Computed values

## BeMgC4 [Cmmm, orthorhombic]
HSE results
calculated band-gap energy: 3.29 eV

## CuInSiS4 [I-4], -1% biaxial strain in the (001) plane
PET-OMat-S+D3(BJ) (machine-learned potential) results
volume per atom: 21.0 Å³/atom

## Al4NAs2P [P3m1, trigonal]
r²SCAN results
remark: doubtful: the gap is so narrow that the bands may be inverted
effective mass of electrons: 0.17 m_0

## TaTl2AgO4 [Cm, monoclinic], in the KTl2TaO4 lattice
HSE results
calculated band-gap energy: 3.83 eV

## cesium tin chloride [Pnma, orthorhombic]
Hartree-Fock results
volume per atom: 38.7 Å³/atom
experimental value: CsSnCl3 (Pm-3m): volume = 33.35 Å³/atom (diffraction)

## ZnHg3Te4 [P-43m]
DFT-LDA results
lowest q = 0 optical phonon frequency ν_opt (minus sign if imaginary): 20.30 cm⁻¹

## IBr3 [P-1, triclinic], under 2 GPa pressure
HSE06+D3 results
calculated band-gap energy: 1.91 eV

## Hf4InB2P [P-6m2]
HSE results
formation enthalpy: -0.76 eV/atom

## ZrSiC2 [P3m1], at 2.5 GPa
SOGGA11 results
lowest q = 0 optical phonon frequency ν_opt (minus sign if imaginary): 170.3 cm⁻¹

## CaPN [P21/m, monoclinic]
PET-OMAD-S (machine-learned potential) results
bulk modulus B: 74 GPa

## BaCa3Te4 [P4/mmm]
DFT-LDA results
θD^el: 228.8 K

## MgCN2 [Pnma]
DFT-LDA results
remark: doubtful: it includes the strain energy of another functional's geometry
formation enthalpy: -0.78 eV/atom
experimental value: MgCN2 (R-3m): formation enthalpy = -60.3 kcal/mol, or -0.654 eV/atom (298 K)